MgPbBr4 in No. 10 by DFT (LDA) -> average volume per atom 28.0 Å³ per atom
Mo2Ru3Ni in No. 187 by DFT-PBEsol -> average volume per atom 13.6 Å³ per atom
Pd2Au in No. 71 by EAM (force field) -> average volume per atom 15.5 Å³ per atom
ordered Zn0.5Hg0.5Te in No. 31, at 1 GPa by r²SCAN+SOC -> average volume per atom 31.0 Å³ per atom
CoCuAl2 in No. 123 by OFR2 -> average volume per atom 11.9 Å³ per atom
Mo2WH3 in No. 63 by r²SCAN+SOC -> average volume per atom 8.7 Å³ per atom
ordered Ta0.75Nb0.25Ga in No. 8 by DFT-PBEsol -> average volume per atom 16.0 Å³ per atom
Zn6SeS5 in No. 157 by PET-MAD-S 1.6 (machine-learned potential) -> average volume per atom 20.1 Å³ per atom
ZnGeN2 in No. 160 by PET-MAD-S 1.6 (machine-learned potential) -> average volume per atom 11.5 Å³ per atom; vs experiment: ZnGeN2 (Pna21): volume = 11.40 Å³/atom (diffraction)
Be2ZnCdTe4 in No. 6 by r²SCAN+D3(BJ)-ATM -> average volume per atom 26.5 Å³ per atom
ordered Mg0.5Cd0.5Cu in No. 225 by DFT-PBEsol -> average volume per atom 15.0 Å³ per atom
MgCu2GeTe4 in No. 121, at 4 GPa by PET-OMat-S (machine-learned potential) -> average volume per atom 27.1 Å³ per atom
BaCu3O4 in No. 65, +3% biaxial strain in the (010) plane by PET-OMat-S (machine-learned potential) -> average volume per atom 16.2 Å³ per atom; vs experiment: unstrained BaCu3O4 (Cmmm): volume = 14.97 Å³/atom (diffraction)
ScCo2Sn in Fm-3m, +1.5% biaxial strain in the (001) plane by PET-OMat-S (machine-learned potential) -> average volume per atom 15.2 Å³ per atom; vs experiment: unstrained ScCo2Sn (Fm-3m): volume = 14.81 Å³/atom (diffraction)
Ba2MgCa in No. 44 by DFT-r2SCAN -> average volume per atom 43.2 Å³ per atom
Co2RhAl3 in P4/mmm by DFT-PBEsol -> average volume per atom 11.9 Å³ per atom